Simulation summary

Compound; Space group; System; Theory; Remark; Result; experiment
Ti3Fe2Cu; P4/mmm; -; MS2; -; density of states within about 0.4 eV of the Fermi level 0.622 states/eV per atom; -
HfZrTaSe6; R3; sheet, 1 layer; LDA; doubtful: it includes the strain energy of another functional's geometry; energy of formation -1.07 eV per atom; -
Hf3Rh2NiInAl2; Cm; -; OFR2; -; density of states within about 0.4 eV of the Fermi level 0.477 states/eV per atom; -
Mg2MnPd3; P-3m1; neutral hydrogen at an interstitial site, supercell of 36 atoms; mBEEF; not the ground state; "density of states within about 0.4 eV of the Fermi level 0.387 states/eV per atom; spin polarisation near the Fermi level -16.50 %; net spin moment of the cell 27.67 μB; largest spin moment on one atom 4.214 μB"; -
ZrTa2Ir2Ga2(10-11) slab; R-3m; 3.7 Å thick; PET-OMat-S (machine-learned potential); -; surface energy 1.91 J/m²; -
Ca2CdAs2; Cmc2_1; -; DSH; -; "calculated widest gap near the Fermi level 1.799 eV; calculated gap between filled and empty levels 1.799 eV"; band gap = 1.0 eV (UV/vis absorption)
NiCu; I4_1/amd; -; r²SCAN; -; energy of formation 0.07 eV per atom; -
Si7GeSn6; Imm2; neutral Sn vacancy (site 2 of 6), 28-atom cell, from the pure elements; optB88-vdW; doubtful: it includes the strain energy of another functional's geometry; defect formation energy 1.10 eV; -
SnBiSe3; R-3; -; r²SCAN0; -; "onset of strong absorption (10 per μm) 2.268 eV; reflectance at 589 nm 34.19 %; refractive index at 589 nm 3.803; extinction coefficient at 589 nm 0.213; refractive index at 193 nm 1.574; extinction coefficient at 193 nm 2.536"; -
diamond-cubic germanium; Fd-3m; -; N12; -; calculated gap between filled and empty levels 0.000 eV; -
CaCuAs; P6_3/mmc; -; GGA-PBEsol; -; calculated gap between filled and empty levels 0.000 eV; -
Au5BiS4; P-1; -; GGA-PBEsol; -; volume 22.2 Å³ per atom; -
HgF2 (mercuric fluoride); Fm-3m; (110) surface plane, 15.7 Å thick; r²SCAN+SOC; doubtful: it includes the strain energy of another functional's geometry; surface energy 0.52 J/m²; -
ordered Zr0.25Ti0.75N; Pmmm; -; GGA-PBEsol; -; volume 10.0 Å³ per atom; -
Al2Si2O7; P2_1/c; -; N12-SX; -; mean electron mass 0.47 electron masses; -
Cu2ZnSiSSe3(010) slab; Cm; 11.5 Å thick; HSEsol; -; calculated smallest direct gap 2.147 eV; -
ScMn4P2; P42/mnm; (001) surface, 9.1 Å film; r²SCAN-L; doubtful; density of states within about 0.2 eV of the Fermi level 0.848 states/eV per atom; -
Y2Pd4Ga3Ge; P-4m2; neutral vacancy on the palladium sublattice (site 3 of 3), supercell of 30 atoms; GGA-PBEsol; -; density of states within about 0.4 eV of the Fermi level 0.521 states/eV per atom; -
Pd3In; Pmmn; zinc replacing indium, 1 of 8 replaced; r²SCAN; -; substitution energy 0.69 eV; -
Ti2As(001) slab; Pnma; 4.1 Å thick; PET-MAD-S 1.6 (machine-learned potential); -; surface energy 1.99 J/m²; -
Pb5SnSSe5; P1; bismuth replacing lead (site 4 of 5), 1 of 15 replaced; AM05; doubtful: it includes the strain energy of another functional's geometry; substitution energy 0.66 eV; -
Rb3TaSe2Po2(110) slab; Fmm2; 21.2 Å thick; SCAN+rVV10; doubtful: it includes the strain energy of another functional's geometry; surface energy 0.24 J/m²; -
Ba2N (dibarium nitride); R-3m; (10-11) surface plane, 10.1 Å thick; SOGGA; -; surface energy 0.30 J/m²; -
WReS3Se; -; sheet; HSE; -; density of states within about 0.4 eV of the Fermi level 0.323 states/eV per atom; -
ScCo4Sn2Ge4(001) slab; I-42m; 12.4 Å thick; r²SCAN+rVV10; -; work function 5.00 eV; -
FeCo5Zn2(100) slab; I4/mmm; 5.9 Å thick; HSE; doubtful: the cells may be in different spin or electronic states, so their differences needn't come from the stated change; net moment 1.52 μB per atom; -
BaCuCrTe3; P2_1/m; -; PBEsol+SOC; -; net moment 0.50 μB per atom; -
Nb2MoReSe8; Pmm2; iron replacing molybdenum, 1 of 4 replaced; rVV10; -; "density of states within about 0.4 eV of the Fermi level 0.529 states/eV per atom; spin polarisation near the Fermi level -3.08 %; net spin moment of the cell 1.658 μB; largest spin moment on one atom 1.666 μB"; -
ScAgTe2; R3m; (11-20) surface, 4.2 Å film; HSE; -; "mean distance to the nearest neighbour 2.786 Å; distance between the film's outermost nuclei 2.711 Å; shortest distance between two atoms 2.764 Å"; -
SrB2PtO6; R-3; In substituting for B, 1 in 8; WC; doubtful: it includes the strain energy of another functional's geometry; substitution energy 4.18 eV; -
AgTeSe4(110) slab; P2/c; 11.9 Å thick; r²SCAN; doubtful: it includes the strain energy of another functional's geometry; surface energy 0.06 J/m²; -
MgLa2Al; P4/mmm; neutral lanthanum antisite on the aluminum site, supercell of 32 atoms; r²SCAN; -; "mean outward shift of the defect site's first shell of neighbours 0.150 Å; largest shift of a host atom 0.346 Å"; -